First-principles data

| Compound | Space group | Case | Theory | Remark | Result | experiment |
|---|---|---|---|---|---|---|
| Ca4Ge2LiSn | I4/mcm | - | r²SCAN | - | ΔEf -0.68 eV/atom | - |
| LiRuIF5 | P-1 | - | r2SCAN+rVV10 | - | ΔEf -2.02 eV/atom | - |
| Ba3NiOs2O9 | P-3m1 | - | r2SCAN+U | - | calculated band-gap energy 1.15 eV | - |
| CsKRb2S4 | Pmm2 | - | evGW0 from r2SCAN | - | minimum vertical QP gap in eigenvalue-only self-consistent GW with fixed W (evGW0) 4.61 eV | - |
| ClO4P2Yb | Imma | - | r²SCAN | the magnetic order is undecided | magnetization M 0.12 Bohr magnetons per atom | - |
| AlO6RbTi2 | Immm | - | r2SCAN+rVV10 | - | calculated density 3.80 g/cm^3; energy relative to competing phases 30 meV per atom; atomisation energy per atom 6.33 eV/atom | - |
| Gd(OH)3·H2O | P21 | - | r2SCAN+rVV10 | - | energy relative to competing phases 13 meV per atom | - |
| B2O6S | I-42d | - | PBE0 | - | magnetization M 0.00 Bohr magnetons per atom | - |
| BrFeSe | Pmn2_1 | - | r2SCAN+rVV10 | - | calculated density 4.45 g/cm^3; energy relative to competing phases 73 meV per atom; atomisation energy per atom 3.48 eV/atom | - |
| Cs3S4Sb | P-42_1c | - | r²SCAN | - | magnetization M 0.00 Bohr magnetons per atom | - |
| HfNiZn | P-62m | - | GGA-PBE | - | calculated density 10.85 g/cm^3; energy relative to competing phases -52 meV per atom; atomisation energy per atom 4.52 eV/atom; electronic DOS g(EF) 0.68 per eV per atom | - |
| Nb3Ru5 | Cmmm | no spin | GGA-PBE | - | ΔEf -0.22 eV/atom | - |
| SrZn2Sn2 | P4/nmm | - | r²SCAN | - | magnetization M 0.00 Bohr magnetons per atom | - |
| Cr2F5 | P-1 | - | r²SCAN | - | maximum magnetic moment on an individual atom 2.81 μ_B; saturation magnetization 0.00 T; E(lowest non-FM order) − E(FM) -182 meV per magnetic atom | Cr2F5 (C2/c): ordered moment 3.59 μB (for Cr, the larger of two sites', assigned to Cr²⁺, at 2 K, by neutron diffraction, on a powder) |
| F3HO2P2 | P1 | - | r2SCAN+D4 | - | volume per atom 14.0 Å³/atom | - |
| Li4OsTaO7 | P1 | - | r²SCAN | - | ΔEf -2.20 eV/atom | - |
| KMnS2 | I-42d | - | GGA-PBE | - | calculated density 2.70 g/cm^3; energy relative to competing phases 70 meV per atom; atomisation energy per atom 3.57 eV/atom; electronic DOS g(EF) 0.32 per eV per atom | - |
| Ni3O12Sr5 | P-1 | - | r2SCAN+U | - | calculated smallest direct gap 0.75 eV | - |
| Ac2O2Te | P-3m1 | - | r²SCAN | - | magnetization M 0.00 Bohr magnetons per atom | - |
| CrVO(PO4) | C2/c | - | r2SCAN+U | - | energy relative to competing phases -7 meV per atom | - |
| F6PdV | P2/m | - | r2SCAN+U | - | magnetization M 0.00 Bohr magnetons per atom | - |
| CuNaTe2Zn | R3m | - | r²SCAN | - | ΔEf -0.52 eV/atom | - |
| SSn | Cmmm | - | GGA-PBE | - | ΔEf -0.15 eV/atom | SSn (Pnma): formation enthalpy -100 kJ/mol (298 K) |
| As2Mg4Mn2Te3 | R-3m | - | HSE | - | calculated band-gap energy 1.60 eV | - |